First-principles data

r2SCAN+rVV10 run on Al₂ReSi in P4₂nm finished: ΔHf = -0.22 eV per atom
r2SCAN+rVV10 run on ScNaCs₂H₆ in Fm3̄m finished: ΔHf = -0.41 eV per atom
HSE06 run on 27R-silicon carbide finished: ΔHf = -0.28 eV per atom; vs experiment: SiC (phase not stated): formation enthalpy = -15 kcal/mol (298 K)
r2SCAN+rVV10 run on Cd2AlSbCl4 in I41/a finished: ΔHf = -1.18 eV per atom
HSE06 run on YBi3O6 in R-3 finished: ΔHf = -1.70 eV per atom
r²SCAN run on Ag₂Ru₂Zr₃ in I4/mmm finished: ΔHf = -0.39 eV per atom
r²SCAN run on YMg5Zn14O(OH)20F19 in P1 finished: ΔHf = -2.06 eV per atom
r²SCAN run on HgTi₂O in R3̄m finished: ΔHf = -1.38 eV per atom
r2SCAN+rVV10 run on As4S6 in Fd-3m finished: ΔHf = -0.07 eV per atom; vs experiment: As2S3 (orpiment, P21/c): formation enthalpy = -88.7 kJ/mol (single crystal, 298 K)
r²SCAN run on Lu7HfW11SbO48 in P1 finished: ΔHf = -2.77 eV per atom
r2SCAN+rVV10 run on HfZnMgO₄ in P4₁22 finished: ΔHf = -2.95 eV per atom
PBEsol run on Al₂Tl₂Hf₈N₅ in P3̄m1 finished: ΔHf = -1.21 eV per atom
r2SCAN+rVV10 run on BeZnMg₂Te₄ in Cm finished: ΔHf = -0.71 eV per atom
HSE06+D3 run on Cd₂OF₂ in P3̄m1 finished: ΔHf = -1.75 eV per atom
r2SCAN+rVV10 run on Ag4PbCd2SnS8 in P-4 finished: ΔHf = -0.37 eV per atom
PBEsol run on Be₂WTi in Fm3̄m finished: ΔHf = 0.10 eV per atom
r2SCAN+rVV10 run on NiRuTe4 in P21/c finished: ΔHf = -0.28 eV per atom
r²SCAN run on GeSi7C8 in R3m finished: ΔHf = -0.14 eV per atom
r2SCANh run on Ta₂Ti₄Zn₅O₁₈ in R3̄ finished: ΔHf = -2.71 eV per atom
HSE06 run on Cu2ThZrN2Se2 in Pmma finished: ΔHf = -1.28 eV per atom
r²SCAN run on Mo3OS3 in R-3 finished: ΔHf = -0.90 eV per atom
r²SCAN run on Ca2WO5 in P21/c finished: ΔHf = -2.95 eV per atom
HSE06+D3 run on Li₂Ca₅(CO₃)₆·2H₂O in Pc finished: ΔHf = -2.10 eV per atom
r2SCAN+rVV10 run on Gd₂₀O₃₇ in C2/m finished: ΔHf = -3.31 eV per atom
vdW-DF-cx run on silicon monosulfide (SiS) in Cmcm finished: ΔHf = -0.44 eV per atom
HSE06 run on magnesium orthosilicate (Mg₂SiO₄) in R3̄ finished: ΔHf = -2.91 eV per atom; vs experiment: Mg2SiO4 (Pnma): formation enthalpy = -2174 kJ/mol (298 K)
r²SCAN run on Hf₂CdSrO₆ in P4₂/nmc finished: ΔHf = -3.22 eV per atom
r2SCAN+D4 run on zirconium ditelluride (ZrTe₂) in P3̄1c finished: ΔHf = -1.04 eV per atom; vs experiment: ZrTe2 (P-3m1): formation enthalpy = -1.016 eV/atom (powder, 298.15 K, fluorine combustion calorimetry)
r²SCAN run on BeSi₃As₂ in Cmc2₁ finished: ΔHf = -0.17 eV per atom
r2SCAN+rVV10 run on Ca3LaAsSe3 in I-43m finished: ΔHf = -2.18 eV per atom
PBEsol run on ZnHf in Cmcm finished: ΔHf = -0.19 eV per atom
r2SCAN+U+rVV10 run on MoCu₇Tl₂₃NaBr₄₈ in P1̄ finished: ΔHf = -0.76 eV per atom